Simulation summary

L12 Pt3Sn (space group Pm-3m), +0.5% biaxial strain in the (111) plane by HISS+SOC -> mean atomic volume 16.0 A^3/atom; vs experiment: unstrained Pt3Sn (Pm-3m): volume = 16.00 Å³/atom (diffraction)
CuHg₂GaS₄ (space group No. 121) by DFT (r2SCAN) -> mean atomic volume 22.1 A^3/atom
YCuZnAl (space group R3m) by hybrid DFT (HSE06) -> mean atomic volume 19.0 A^3/atom
HfZr₂SnO₈ (space group No. 111) by DFT (r2SCAN) -> mean atomic volume 11.2 A^3/atom
MgPb₂Sn₂Se₅ (space group No. 44) by DFT (r2SCAN) -> mean atomic volume 27.0 A^3/atom
Tl2PBi (space group I-42d) by PET-OMAD-S (machine-learned potential) -> mean atomic volume 32.9 A^3/atom
Pb3SnO6 (space group R-3) by MACE-MPA-0+D3(BJ) (machine-learned potential) -> mean atomic volume 14.7 A^3/atom
Ga₄P₃As (space group No. 156), (11-20) in-plane biaxial strain of +1% by DFT (r2SCAN) -> mean atomic volume 21.2 A^3/atom
NiZrO₃ (space group No. 148), (10-10) in-plane biaxial strain of +1.5% by hybrid DFT (HSE06) -> mean atomic volume 11.6 A^3/atom
InGa2P3 (space group I-4m2), at 8 GPa by hybrid DFT (HSE06) -> mean atomic volume 20.2 A^3/atom
Zr₂CrMn₂Fe (space group No. 12) by DFT (r2SCAN) (remark: doubtful) -> mean atomic volume 15.9 A^3/atom
Cs₂SCl₄Br₂ (space group No. 139) by DFT (r2SCAN) -> mean atomic volume 31.9 A^3/atom
Ni₇Al (space group No. 139), (100) in-plane biaxial strain of -1.5% by PET-OMat-S (machine-learned potential) -> mean atomic volume 10.9 A^3/atom
HfZr₃Ti₂N₆ (space group No. 164) by hybrid DFT (HSE06) -> mean atomic volume 11.0 A^3/atom
silicon carbide (space group No. 156), under uniaxial strain of +1.5% in the [11-20] direction by PET-OMAD-S (machine-learned potential) -> mean atomic volume 10.5 A^3/atom; vs experiment: unstrained SiC (R3m): volume = 10.33 Å³/atom (diffraction)
Ca2CdSe3 (space group Immm) by DFT (LDA) -> mean atomic volume 25.3 A^3/atom
NaMgSb (space group P4/nmm) by LAK -> mean atomic volume 27.8 A^3/atom; vs experiment: volume = 27.57 Å³/atom (diffraction)
HfMo₂Si₂C₅ (space group No. 156) by DFT (r2SCAN) -> mean atomic volume 12.3 A^3/atom
cadmium cyanamide (space group No. 166), (11-20) in-plane biaxial strain of +1.6% by SevenNet-l3i5+D3(BJ) (machine-learned potential) -> mean atomic volume 13.6 A^3/atom; vs experiment: unstrained CdCN2 (R-3m): volume = 13.10 Å³/atom (diffraction)
Pb₆CdSTe₆ (space group No. 160) by GFN1-xTB (tight binding) -> mean atomic volume 29.0 A^3/atom
Sr₃CaO₄ (space group No. 221) by rigid-ion Morse (force field) -> mean atomic volume 16.2 A^3/atom
LaCuZnAl₂ (space group No. 119) by SOGGA -> mean atomic volume 18.9 A^3/atom
InB₃PSb₃ (space group No. 25) by OFR2 -> mean atomic volume 20.4 A^3/atom
KYSeS (space group C2/m) by TM -> mean atomic volume 27.2 A^3/atom